DFT results

Task: estimate the HSE06@PBE result for GaAlO3 (space group R-3, No. 148).
Answer: computed smallest valence-to-conduction band gap at the same k-point 5.560 eV
Experimentally, GaAlO3 (alloy, R-3c) has a band gap of 6.45 eV (film, XPS energy-loss onset).

Task: estimate the DFT (LDA) result for LiBiO3 (space group R-3c) (on the lattice of LiNbO3).
Answer: computed smallest valence-to-conduction band gap at the same k-point 1.215 eV
When unstrained LiBiO3 (Pccn) is measured, the optical gap is 1.8 eV (diffuse reflectance).

Q: What does DFT-PBEsol give for ordered In0.5GaAl0.5O3 (space group R3, No. 146) (-1.2% (0001) biaxial strain)?
A: The computed smallest valence-to-conduction band gap at the same k-point is 2.963 eV.

Task: estimate the DFT-r2SCAN result for cristobalite-type GeO2 (space group P41212, No. 92).
Answer: computed smallest valence-to-conduction band gap at the same k-point 4.198 eV
In the lab, GeO2 (rutile, P42/mnm) shows a band gap of 4.68 eV.

Task: estimate the HSE06@PBE result for CaMgS2 (space group R-3m, No. 166).
Answer: computed smallest valence-to-conduction band gap at the same k-point 4.881 eV

Q: What does GW (G0W0@PBEsol) give for ordered Sn0.5Ge0.5Se0.5Te0.5 (space group Pm, No. 6)?
A: The computed smallest valence-to-conduction band gap at the same k-point is 0.869 eV.

Q: What does HSE06@PBE give for Al2AsSb (space group C222) (-3% uniaxial strain along [100])?
A: The computed smallest valence-to-conduction band gap at the same k-point is 1.690 eV.

Q: What does HSE06@PBE give for Ta2O5 (space group Pmmn, No. 59) (at 3 gigapascals)?
A: The computed smallest valence-to-conduction band gap at the same k-point is 4.515 eV.
In experiments on Ta2O5 (Amm2) at ambient pressure, the band gap is 4.0 eV (powder, diffuse reflectance).

Task: estimate the HSE06@PBE result for GaAl2N3 (space group Cm, No. 8) (uniaxial [100] strain of +3%).
Answer: computed smallest valence-to-conduction band gap at the same k-point 4.231 eV
As measured, GaAl2N3 (alloy, P63mc) has a band gap of 4.87 eV (film, optical transmittance and reflectance).

Task: estimate the HSEsol result for ordered Zr0.25Ti0.75O2 (space group Cm, No. 8) ((100)-plane biaxial strain: +2.4%, cell clamped out of plane).
Answer: computed smallest valence-to-conduction band gap at the same k-point 4.351 eV

Task: estimate the HSE06@PBE result for orthorhombic tridymite (SiO2) (space group C2221, No. 20) (uniaxial [010] strain of -1%).
Answer: computed smallest valence-to-conduction band gap at the same k-point 7.377 eV
In the lab, unstrained SiO2 (P42/mnm) shows an optical gap of 8.75 eV (single crystal, 290 K, optical absorption threshold).

Task: estimate the GW (G0W0@PBE) result for ordered Ge0.25Si0.75O2 (space group Immm, No. 71).
Answer: computed smallest valence-to-conduction band gap at the same k-point 5.983 eV

Q: What does rSCAN give for MgCu2Se2 (space group P-4m2, No. 115) (remark: doubtful: the gap is so narrow that the bands may be crossed or inverted)?
A: The computed smallest valence-to-conduction band gap at the same k-point is 0.125 eV.

Task: estimate the DFT-PBEsol result for ordered Sn0.25Si0.75O2 (space group C2, No. 5).
Answer: computed smallest valence-to-conduction band gap at the same k-point 3.517 eV

Task: estimate the HSE06@PBE result for CdSnO3 (space group Cm, No. 8).
Answer: computed smallest valence-to-conduction band gap at the same k-point 1.445 eV
Measurements on CdSnO3 (Pnma) find a band gap of 3.0 eV (powder).

Task: estimate the vdW-DF-C09 result for ordered CuGa0.5Al0.5O2 (space group P-3m1, No. 164).
Answer: computed smallest valence-to-conduction band gap at the same k-point 1.922 eV

Q: What does GW (G0W0@PBEsol) give for MgZn3O4 (space group P3m1) (+1.6% biaxial strain in the (0001) plane, other dimensions held)?
A: The computed smallest valence-to-conduction band gap at the same k-point is 2.441 eV.
As measured, Mg0.25Zn0.75O (alloy, wurtzite, P63mc) has a band gap of 3.8 eV (film, 300 K, optical absorption).

Task: estimate the optB88-vdW result for ordered MoS1.25Se0.75 (space group P3m1, No. 156).
Answer: computed smallest valence-to-conduction band gap at the same k-point 0.744 eV

Q: What does GW (G0W0@PBE) give for tetragonal PbTiO3 (space group P4mm, No. 99)?
A: The computed smallest valence-to-conduction band gap at the same k-point is 3.790 eV.

Task: estimate the HSE06@PBE result for hexagonal La2O3 (space group P-3m1, No. 164) (uniaxial strain ∥ [1-100]: +1.5%, transverse dimensions constant).
Answer: computed smallest valence-to-conduction band gap at the same k-point 5.793 eV
Experimentally, La2O3 (C-form, Ia-3) has an optical gap of 5.6 eV (film, onset of strong absorption, UV absorption edge).

Task: estimate the HSE06@PBE result for AlSb (-1.2% (001) biaxial strain).
Answer: computed smallest valence-to-conduction band gap at the same k-point 2.029 eV
In the lab, AlSb (F-43m) shows a smallest direct gap of 2.22 eV (single crystal, 300 K, p-type, electroreflectance).

Task: estimate the HSE06@PBE result for Cd4HfSnO8 (space group P2/m, No. 10) (at 5 gigapascals).
Answer: computed smallest valence-to-conduction band gap at the same k-point 2.551 eV

Task: estimate the revPBE result for AlSbO4 (space group I-4, No. 82) (at 1.5 gigapascals).
Answer: computed smallest valence-to-conduction band gap at the same k-point 3.336 eV

Task: estimate the HSE06@PBE result for GaAlBN3 (space group Cm, No. 8).
Answer: computed smallest valence-to-conduction band gap at the same k-point 3.724 eV